Computed values

- Ga2 N1 Sb1 in Pmc2_1, orthorhombic: DFT-LDA density of states within about 0.2 eV of the Fermi level 0.200 states/eV per atom
- N3 Ti2 Y1 in I4/mmm, tetragonal, at 3 GPa: HSE (remark: without LO-TO splitting) highest zone-center phonon 619 cm⁻¹
- Ca1 O2 in Immm, orthorhombic: r²SCAN lowest optical phonon at the zone centre (negative if imaginary) 235.4 cm⁻¹, mean lattice thermal conductivity at 300 K 13.53 W/(m K), mean lattice thermal conductivity at 300 K with a single isotope of each element 13.67 W/(m K)
- InZnF3 in Pm-3m: DD-r2SCANH calculated smallest direct gap 4.939 eV
- D022 VAl3 in I4/mmm, tetragonal, +2.25% shear strain between [100] and [001]: r²SCAN mean distance to the nearest neighbour 2.644 Å, shortest distance from V to its first shell of neighbours 2.648 Å, longest distance from V to its first shell of neighbours 2.819 Å
- Be1 Hg3 S2 Te2 in R3m, rhombohedral: GGA-PBEsol volume 27 Å³ per atom
- SnPb4SeTe4 in C2/m, +1% uniaxial strain along [001]: HSE calculated band gap 0.7 eV
- Hf1 Si1 Ta1 in Ima2, orthorhombic: DFT-LDA volume 16 Å³ per atom
- Hf1 Te4 Ti1 in P2/m, monoclinic, at 4.5 GPa: rVV10 lowest optical phonon at the zone centre (negative if imaginary) 78.03 cm⁻¹
- Cs2 S4 Sc1 Y1 in P-3m1, trigonal: GGA-PBEsol shear modulus (Hill average) 28.48 GPa, Young's modulus (Hill average) 71.31 GPa, elastic constant C11 82.85 GPa, elastic constant C12 28.91 GPa, elastic constant C13 27.20 GPa
- Ni5Sn in R32: GGA-PBEsol lowest optical phonon at the zone centre (negative if imaginary) 116.0 cm⁻¹
- Bi1 La1 O6 Sc2 in R3, rhombohedral: r²SCAN formation energy -3.2 eV per atom
- Hf1 Mo1 S6 Ta1 in P3m1, trigonal: r2SCAN+D3(BJ) (remark: without LO-TO splitting) highest zone-center phonon 436 cm⁻¹
- α-V2O5 in Pmmn, +3% biaxial strain in the (100) plane: GGA-PBEsol lowest optical phonon at the zone centre (negative if imaginary) 67.38 cm⁻¹, mean electronic relative permittivity 5.228, long-wavelength refractive index (mean over directions) 2.286; vs lab value: unstrained V2O5 (Pmmn): electronic permittivity 4, refractive index 2.42
- Au5 Sn1 in R32, rhombohedral, at 15 GPa: r²SCAN volume 17 Å³ per atom; vs lab value: Au5 Sn1 (R32) at ambient pressure: volume 17.88 Å³/atom (diffraction)
- F3 Na3 O3 W1 in R3, rhombohedral, +1.2% uniaxial strain along [0001]: AM05 volume 14 Å³ per atom
- VPtS2Se2 in P3m1: r2SCAN+D3(BJ) magnetic moment 0.2 μB per atom
- S1 Se2 Te1 Zr2 in P3m1, trigonal: TM (remark: doubtful: it includes the strain energy of another functional's geometry) formation energy -1.3 eV per atom
- Cu7 Ir1 in Fm-3m, cubic: r²SCAN formation energy 0.0 eV per atom
- Nb1 Pt5 in P2/m, monoclinic: r²SCAN lattice constant a 3.940 Å, lattice constant b 4.007 Å, lattice constant c 6.233 Å, density 19.00 g/cm³, mean distance to the nearest neighbour 2.742 Å, mean distance from Nb to its 12 nearest neighbours 2.775 Å
- V4Ta in R-3m: PET-MAD-S 1.6 (machine-learned potential) (remark: without LO-TO splitting) highest zone-center phonon 230 cm⁻¹
- O1 Ti6 in P-31m, trigonal, +3.6% uniaxial strain along [0001], other dimensions held: GGA-PBEsol (remark: without LO-TO splitting) highest zone-center phonon 488 cm⁻¹
- Pb2 S3 Se1 Zn2 in R-3m, rhombohedral: PET-OMAD-S (machine-learned potential) bulk modulus 69 GPa
- Ge1 Pt1 in P2_13, cubic: vdW-DF-cx lowest optical phonon at the zone centre (negative if imaginary) 56.78 cm⁻¹
- Al1 As1 Ga1 In1 P2 in Cm, monoclinic: r2SCAN+D4 mean electronic relative permittivity 9.325, long-wavelength refractive index (mean over directions) 3.054
- As2 Ga4 N1 P1 in P-4m2, tetragonal: PET-OMAD-S (machine-learned potential) formation energy -0.2 eV per atom
- InGa3AlAs5 in R3m: HISS+SOC calculated band gap 1.1 eV
- K1 Na2 P1 in R3m, rhombohedral: PET-MAD-S 1.6 (machine-learned potential) bulk modulus 16 GPa
- Cu1 La1 O3 in R-3c, rhombohedral, -1.2% uniaxial strain along [11-20]: HSE (remark: doubtful: the cells may differ in a second way, such as a distortion that only some of them made, so their differences needn't come from the stated change) volume 12 Å³ per atom; vs lab value: unstrained Cu1 La1 O3 (R-3c): volume 11.54 Å³/atom (diffraction)
- Al5 As3 P2 in I-4m2, tetragonal, at 3 GPa: DFT-LDA volume 21 Å³ per atom
- CuAsN2 in I-42d, on the lattice of CuPN2: HSE calculated smallest direct gap 2.662 eV
- Al4 As4 In1 Sb1 in R3m, rhombohedral, +1% biaxial strain in the (11-20) plane: HSE calculated smallest direct gap 1.170 eV, energy relative to the unstrained cell 2.197 meV/atom, mean in-plane stress, positive in tension 1.382 GPa